Calculations on CuKNa2O2 (I4mm, no. 107) with hybrid DFT (HSE06) yield a calculated minimum direct band gap of 3.724 eV.

With hybrid DFT (HSE06), we obtain for NaYS2 (R-3m) a calculated minimum direct band gap of 4.154 eV.

Calculations on LaNa3O3 (Pm-3m, no. 221) with hybrid DFT (HSE06) yield a calculated minimum direct band gap of 2.341 eV.

Calculations on rhombohedral CuO2Sc with N12 yield a calculated minimum direct band gap of 2.457 eV. In the lab, it shows an optical gap of 3.88 eV (3-layer polytype, powder, UV-vis absorption spectra).

With evGW@r2SCAN, we obtain for MgPbC4N4S4 (I-4) (on the lattice of MgHgC4N4S4) a calculated minimum direct band gap of 4.799 eV.

Calculations on MgAg2GeTe4 (I-42m) with r2SCANh yield a calculated minimum direct band gap of 0.871 eV.

Calculations on GeO8Pb2Si (C2/m, no. 12) (at the lattice parameters of Sn2GeSiO8) with hybrid DFT (HSE06) (remark: doubtful: a control may not isolate what it is meant to, or may not be quite as described) yield a calculated minimum direct band gap of 2.619 eV.

With hybrid DFT (HSE06), we obtain for Zn2SSe (P3m1) (at 2 GPa) a calculated minimum direct band gap of 2.789 eV.

Calculations on ordered Ba0.5Sr0.5O2 (Cmmm, no. 65) ((100) in-plane biaxial strain of -0.5%) with hybrid DFT (HSE06) yield a calculated minimum direct band gap of 4.208 eV.

Calculations on Se6Sn2Zr (R-3, no. 148) with sX-LDA yield a calculated minimum direct band gap of 0.841 eV.

Calculations on BaCu2F2S2Sr (P4mm, no. 99) (shear strain of +2.4% between the [110] and [001] directions) with DD-r2SCANH yield a calculated minimum direct band gap of 3.487 eV.

With DSH, we obtain for B3 MgTe (under uniaxial strain of +2% in the [110] direction) a calculated minimum direct band gap of 3.635 eV. Experimentally, unstrained MgTe (F-43m) has a band gap of 3.6 eV.